{"compound": "Zr6CN2", "space_group": "#136", "method": "r²SCAN", "bulk modulus [GPa]": 177}
{"compound": "HoCu11Si", "space_group": "C2/m", "method": "r²SCAN", "bulk modulus [GPa]": 145}
{"compound": "(100)-oriented Ti2VO6 surface", "space_group": "#136", "method": "r2SCAN+U+rVV10", "surface energy [J/m2]": 1.23}
{"compound": "(100)-oriented InWO4 surface", "space_group": "#2", "method": "r²SCAN", "remark": "on (100), next to In", "energy of H2's fragments side by side in r2SCAN [eV]": 0.99}
{"compound": "Sr2CeO4", "space_group": "Pbam", "method": "r2SCAN+rVV10", "net magnetic moment [μB/atom]": 0.00}
{"compound": "Zr3Ge", "space_group": "I-4", "method": "r²SCAN", "computed band gap [eV]": 0.00, "observed": "Zr3Ge (tP32 (Ti3P), P42/n): band gap 0 eV (a metal, no gap)"}
{"compound": "pyrochlore La2Hf2O7", "space_group": "Fd-3m", "method": "an estimate of Ce³⁺'s light (PBEsol ΔSCF and a learned potential's force constants, scaled to measurement)", "estimated energy of Ce³⁺'s 5d-4f emission [eV]": 3.36}
{"compound": "(21-30)-oriented Pt2BiSb surface", "space_group": "#187", "method": "r2SCAN+rVV10", "surface energy [J/m2]": 0.94}
{"compound": "(100)-oriented ordered YTe0.8Se0.2 surface", "space_group": "#87", "method": "r2SCAN+rVV10", "surface energy [J/m2]": 0.75}
{"compound": "ThIr2Si2", "space_group": "#139", "method": "r²SCAN", "net magnetic moment [μB/atom]": 0.00}
{"compound": "AgZnGaSe3", "space_group": "#8", "method": "HSE06+D3", "net magnetic moment [μB/atom]": 0.00}
{"compound": "TaIr5Al4", "space_group": "P4/mmm", "system": "(103) surface", "method": "r2SCAN+rVV10", "work function [eV]": 4.67}
{"compound": "Ba6Sc2Al4O15", "space_group": "Cc", "method": "r²SCAN", "formation energy [eV/atom]": -3.23}
{"compound": "ordered CdSn0.5Ge0.5P2", "space_group": "#82", "method": "r²SCAN", "net magnetic moment [μB/atom]": 0.00}
{"compound": "(101)-oriented anti-ThCr2Si2-type Ce2BiO2 surface", "method": "r2SCAN+rVV10", "work function [eV]": 3.35}
{"compound": "ordered Ga0.25Al0.75N", "space_group": "#6", "method": "r²SCAN", "density [g/cm³]": 4.03, "energy above competing phases [meV/atom]": 4, "cohesive energy [eV/atom]": 5.48}
{"compound": "YSbSe3", "space_group": "Pnma", "method": "r²SCAN", "density [g/cm³]": 5.55, "energy above competing phases [meV/atom]": 69, "cohesive energy [eV/atom]": 4.02}
{"compound": "ordered Ba0.75Ca0.25TiO3", "space_group": "#107", "method": "r2SCAN+rVV10", "density [g/cm³]": 5.53, "energy above competing phases [meV/atom]": 25, "cohesive energy [eV/atom]": 6.61}
{"compound": "Ag8CrSb7S8", "space_group": "P1", "method": "r2SCAN+rVV10", "shear modulus [GPa]": 11, "Young's modulus [GPa]": 29}
{"compound": "Y5ThN6", "space_group": "C2/m", "method": "r²SCAN", "surface energy of the lowest termination of the easiest face [J/m²]": 1.13, "work function of the lowest termination of the easiest face [eV]": 1.69}
{"compound": "ZrZn3", "space_group": "Pm-3m", "system": "(221) surface", "method": "r²SCAN", "surface energy [J/m2]": 1.56}
{"compound": "Hg8Bi", "space_group": "#12", "method": "r2SCAN+rVV10", "volume [Å³/atom]": 26.3}
{"compound": "Sr2CdAs2", "space_group": "#36", "method": "HSE", "computed least direct gap [eV]": 1.20, "computed band gap with spin-orbit coupling [eV]": 1.14}
{"compound": "m = 4 monophosphate tungsten bronze W2O4(PO4)", "method": "r²SCAN", "formation energy [eV/atom]": -2.34}
{"compound": "LiHg12", "space_group": "#204", "method": "r2SCAN+rVV10", "elongation of the equilibrium shape": 1, "flatness of the equilibrium shape": 1, "share of the equilibrium shape on its main form of face [%]": 36, "mean surface energy of the equilibrium shape [J/m²]": 0.48, "formation energy of a 5 nm particle [eV per atom]": 0.020, "sphericity of the equilibrium shape": 0.98}
{"compound": "ZrNb2C3", "space_group": "Immm", "method": "r²SCAN", "volume [Å³/atom]": 11.8}
{"compound": "Y4CoGa12", "space_group": "#229", "method": "r²SCAN", "formation energy [eV/atom]": -0.57}
{"compound": "SmCoGa4", "space_group": "#63", "method": "r2SCAN+rVV10", "volume [Å³/atom]": 16.9, "observed": "volume 17.32 Å³/atom (293 K, diffraction)"}
{"compound": "Ba8Zn7Pd(CO3)8F16", "space_group": "P-6", "method": "r²SCAN", "net magnetic moment [μB/atom]": 0.00}
{"compound": "SrLaN2", "space_group": "C2/m", "method": "HSE", "computed band gap [eV]": 0.11}
{"compound": "CaCu5-type YCu5", "method": "r²SCAN", "density [g/cm³]": 7.75, "energy above competing phases [meV/atom]": -34, "cohesive energy [eV/atom]": 4.13, "states at Fermi level [per eV per atom]": 0.47}
{"compound": "CuMg17Zn9O27", "space_group": "#8", "method": "r²SCAN", "remark": "the magnetic order is undecided", "net magnetic moment [μB/atom]": 0.02}